Calculated properties

- bismuth sodium titanate in R3, uniaxial [0001] strain of -0.8%: DFT (PBEsol) static dielectric constant ε0 77.6 [measured: unstrained Na0.5Bi0.5TiO3 (rhombohedral perovskite, R3c): static permittivity 150 (ceramic, 10 K, IR and THz spectroscopy)]
- As1 Bi1 Ca2 K2 in P4mm: DFT-LDA stiffness matrix element C33 37.46 GPa, stiffness matrix element C44 6.41 GPa, polycrystalline Poisson's ratio ν (Hill average) 0.291, longitudinal sound velocity vl (polycrystalline) 3.191 km s⁻¹, vt (polycrystal) 1.731 km s⁻¹, θD from elastic constants 176.7 K
- Ge1 O6 Si1 W1 in P2, +1% biaxial strain parallel to (001): PET-MAD-S 1.6 (machine-learned potential) strain energy 1.432 meV per atom, ⟨σ∥⟩ (tension positive) 1.473 GPa
- yttrium gallium oxide (YGaO₃) in P6₃cm, in the unit cell of ScGaO₃: SevenNet-l3i5 (machine-learned potential) G_VRH 66.55 GPa, polycrystalline Young's modulus (Hill) 183.1 GPa, stiffness matrix element C11 289.1 GPa, stiffness matrix element C12 203.6 GPa, stiffness matrix element C13 208.7 GPa, stiffness matrix element C33 435.2 GPa
- diamond-cubic silicon, 8 GPa: DFT (PBEsol) mean atomic volume 18.7 Å³ per atom [measured: Si (Fd-3m) at ambient pressure: volume 20.02 Å³/atom (diffraction)]
- gold strontium tin oxide (Au₂SrSnO₄) in P3̄m1, +1.2% biaxial strain parallel to (101̄0): DFT-LDA mean atomic volume 16.6 Å³ per atom
- t-selenium, +1.2% biaxial strain parallel to (112̄0): PBE+D3(BJ) strain energy 1.541 meV per atom, ⟨σ∥⟩ (tension positive) 0.878 GPa
- magnesium zinc oxide (Mg₃Zn₅O₈) in Pm, uniaxial [001] strain of -1%: DFT (r2SCAN) theoretical minimum vertical band gap 2.109 eV
- vanadium niobium oxide (VNbO₄) in Cmmm, +2% biaxial strain parallel to (001): DFT (r2SCAN) average DOS within approximately ±0.2 eV of the Fermi level 0.328 states/eV per atom, spin polarisation near the Fermi level 94.10 %, highest spin moment of any atom 1.783 μ_B, strain energy 12.33 meV per atom, ⟨σ∥⟩ (tension positive) 7.519 GPa
- Br1 P1 Zn2, nanosheet: RPBE (remark: without LO-TO splitting) highest phonon wavenumber at q = 0 (without LO–TO splitting) 341 cm-1
- neodymium aluminum germanide (NdAlGe) in I4₁md: DFT-LDA density 6.394 g cm⁻³, mean nearest-neighbour distance 2.671 angstrom, length of lattice vector a 4.163 angstrom, unit-cell parameter c 14.62 angstrom, average distance from the Nd site to its 12 nearest neighbors 3.192 angstrom [measured: a = 4.231, c = 14.636 Å (tetragonal LaPtSi type, 173 K, single crystal x-ray diffraction)]
- hafnium zirconium chromium silicide (Hf₂ZrCr₂Si₃) in Cmcm: DFT (PBE) net magnetic moment μ 0.00 μB/atom
- BiSbSTe2, sheet, +1% biaxial strain in its plane: DFT (PBE) mean nearest-neighbour distance 2.982 angstrom, thickness excluding van der Waals radii 6.953 angstrom, shortest Bi–neighbor distance in the first coordination shell 2.991 angstrom, maximum first-shell bond length around bismuth 3.080 angstrom
- Mo1 S3 Se1 Ti1 in P3m1, -1.5% strain along the [112̄0] axis, no transverse cell relaxation: PBE+D3(BJ) mean nearest-neighbour distance 2.418 angstrom, shortest Se–neighbor distance in the first coordination shell 2.535 angstrom, maximum first-shell bond length around selenium 2.546 angstrom
- titanium hafnium molybdenum carbide (Ti₂HfMoC₄) in C2/m: DFT (PBEsol) average DOS within approximately ±0.2 eV of the Fermi level 0.326 states/eV per atom
- zirconium vanadium nitride (ZrVN₂) in P6̄m2: PET-OMAD-S (machine-learned potential) wavenumber of the lowest-lying optical phonon at the Brillouin zone centre (negative if imaginary) 199.2 cm-1